Calculated properties

Calculations on Li<sub>3</sub>LuBr<sub>6</sub> (C2) with r2SCAN+rVV10 yield an atomic volume of 25.1 Å3/atom.

Calculations on the (0001) face of Mg<sub>2</sub>Ga (P-62c) with r²SCAN yield an E<sub>surf</sub> of 0.78 J/m2.

Calculations on CdTe doped to 10^16.5 cm⁻³ with phosphorus and grown at 700 °C with the anion chemical potential a fraction 0.5 of the way from the anion-poor to the anion-rich limit with VASP (PBEsol with hybrid band edges) yield a log10 of the free hole concentration p in cm⁻³ of 16.49, a log₁₀ of the charge carried by compensating defects in e per cm³ of 14.58 and a chemical-potential supersaturation of -0.384 eV.

Calculations on BaCd2P2 (P-3m1) with HSE06 yield a theoretical direct band gap of 1.54 eV. In experiments on it, the band gap is 1.51 eV (extrapolated with Varshni's formula, for 0 K, by photoluminescence).

With VASP (PBEsol, Makov-Payne), we obtain for four-coordinate vacancy with Sn and Sc neighbors in HfO<sub>2</sub> (Δμ(O) = −2 eV) a first-electron trap depth of 1.76 eV, a relaxation energy E<sub>rel</sub> of the first electron of 1.38 eV and a U parameter of the defect centre of -0.486 eV.

Calculations on the (201) face of ullmannite-type PdSbTe with r²SCAN yield an E<sub>surf</sub> of 0.58 J/m2.

With HSE06, with the vacuum from r2SCAN+rVV10, we obtain for the (10-12) face of TlBO<sub>3</sub> (P6<sub>3</sub>22) a HSE06 E<sub>vac</sub> − E<sub>VBM</sub> at the most stable surface of 7.47 eV and an electron affinity (EA) from the HSE06 hybrid functional of 5.46 eV.

With r²SCAN, we obtain for MgWO<sub>4</sub>·H<sub>2</sub>O (C2/c) a theoretical density of 4.44 g/cm3, a formation energy ΔE<sub>cp</sub> relative to the most competing phases of 34 meV/atom and a cohesive energy E<sub>c</sub> of 5.26 eV per atom.

With our DFT code (r2SCAN), we obtain for niobium-doped WSe<sub>2</sub> with a dopant concentration of 10^19 cm⁻³, annealed at 425 °C after growth at 1000 °C, an anion share of 0.3 and a hydrogen partial pressure of 10^−3.5 bar (remark: an upper limit) a log₁₀ of the charge carried by compensating defects in e per cm³ of 12.

With HSE06, with the vacuum from r2SCAN+rVV10, we obtain for the (0001) face of lead metastannate (R-3) a HSE06-calculated ionization energy (IE) of 5.53 eV and an electron affinity (EA) from the HSE06 hybrid functional of 1.41 eV.

With r²SCAN, we obtain for Li<sub>3</sub>GaO<sub>3</sub> (P-31m) a net magnetization of 0.00 μB per atom.

Calculations on Si:B (N_B = 10^19.8 cm⁻³, T<sub>growth</sub> = 900 °C) with VASP (PBEsol) yield a log10 of the free hole concentration p in cm⁻³ of 19.80 and a chemical-potential supersaturation of 0.0290 eV.

With our DFT code (PBEsol), we obtain for ZrO2: monoclinic ZrO2 with 1 C, 1 N and 1 H added, and 1 O removed, structure adda6c an E<sub>rel</sub> (start = 0) of -0.94 eV.

Calculations on phosphorus oxynitride (P-4) with r²SCAN yield a theoretical direct band gap of 5.05 eV.

Calculations on Sc<sub>2</sub>SeS<sub>2</sub> (C2/m) with HSE06 yield a theoretical direct band gap of 1.97 eV.

With r²SCAN, we obtain for RbCu<sub>2</sub>Si (P6<sub>3</sub>/mmc) a formation energy from the elements of -0.06 eV per atom.

With HSE06, we obtain for strontium thioaluminate (Cccm) a theoretical band-gap energy of 4.99 eV.

Calculations on ZnSe–ZnS mixed crystal with 44% ZnS and Na impurities at a density of 10^16 cm⁻³ (growth conditions: 1000 °C, anion share 1) with VASP (PBEsol with hybrid band edges) yield a log₁₀ of the solubility C<sub>sol</sub> in cm⁻³ of 17.65 and a chemical-potential supersaturation of -0.611 eV.

With r²SCAN, we obtain for La3Co4Ge2Si2 (I4/mmm) a formation energy from the elements of -0.58 eV per atom.

With VASP (PBEsol with hybrid band edges), we obtain for SnSe doped to 10^19 cm⁻³ with sodium and grown at 450 °C with the anion chemical potential a fraction 1 of the way from the anion-poor to the anion-rich limit a log10 of the free hole concentration p in cm⁻³ of 19.09, a log₁₀ of the charge carried by compensating defects in e per cm³ of 13.6, a log₁₀ of the solubility C<sub>sol</sub> in cm⁻³ of 19.93 and a chemical-potential supersaturation of -0.275 eV.

Calculations on Heusler Cu2TiIn (Fm-3m) with r²SCAN yield an atomic volume of 14.9 Å3/atom. Experimentally, it has a volume of 15.05 Å³/atom (diffraction).

Calculations on LuCuOSe (P4/nmm) with r2SCAN+rVV10 yield a net magnetization of 0.00 μB per atom.

Calculations on Tl<sub>2</sub>Cu<sub>2</sub>SiS<sub>4</sub> (C2/c) with HSE06 yield a theoretical direct band gap of 2.62 eV.

With r²SCAN, we obtain for potassium lanthanum fluoride (P4/mmm) a formation energy from the elements of -4.02 eV per atom.

With a learned potential, on a structure that the potential relaxed and DFT didn't, we obtain for Ba<sub>4</sub>Ir<sub>3</sub>Ga (P-3m1) an equilibrium volume V<sub>0</sub> from ML force field relaxation only (no DFT relaxation) of 30.17 Å3/atom, a MLIP formation energy (MLIP-relaxed structure, no DFT relaxation) of -0.243 eV per atom and a MLIP energy above competing phases (MLIP-relaxed structure, no DFT relaxation) of 20 meV/atom.

With r²SCAN, we obtain for ZrPtGa (P-62m) a formation energy from the elements of -1.07 eV per atom.

Calculations on Si: the Si(001) surface with 1 Cl, 1 Ge and 3 Si added, structure 080e45 with r²SCAN yield an E<sub>rel</sub> (start = 0) of -0.09 eV.

With VASP (PBE), we obtain for Ag on Pd(100) (substrate temperature 355 K, deposition rate 15 ML/s) a step-down diffusion barrier of 0.469 eV, a decimal logarithm of the island density per square centimetre of 12.76, a bare area fraction of the seed at θ = 1 ML of 17.0 % and an atoms embedded in the seed layer by exchange of 0.0 %.

With RPBE, we obtain for the (001) face of Ca<sub>2</sub>SmIr<sub>2</sub> (C2/m) a N adsorption energy (RPBE) of -0.45 eV.

Calculations on ZrW<sub>2</sub> (Fd-3m) with PBE yield an atomic volume of 18.7 Å3/atom. In experiments on it, the volume is 18.51 Å³/atom (diffraction).

With the study of doping limits (r2SCAN+rVV10, against HSE06's band edges), we obtain for Na<sub>3</sub>Cu<sub>3</sub>Se<sub>2</sub>S (Cmcm) an E<sub>pin</sub>(p-type) − E<sub>VBM</sub> of -1.37 eV and an n-type Fermi-level pinning position below the conduction band edge of 1.04 eV.

Calculations on sodium hexafluoroplumbate (P-31m) with r2SCAN+rVV10 yield a DOS effective mass of electrons m<sub>de</sub> of 0.95 m0, a minimum directional electron effective mass of 0.96 m0, a heaviest principal electron mass of 1.04 m0, a splitting between the lowest and next conduction bands at the conduction band minimum of 5.00 eV, a valence-band DOS effective mass of 27.76 m0 and a smallest principal effective mass of holes of 5.35 m0.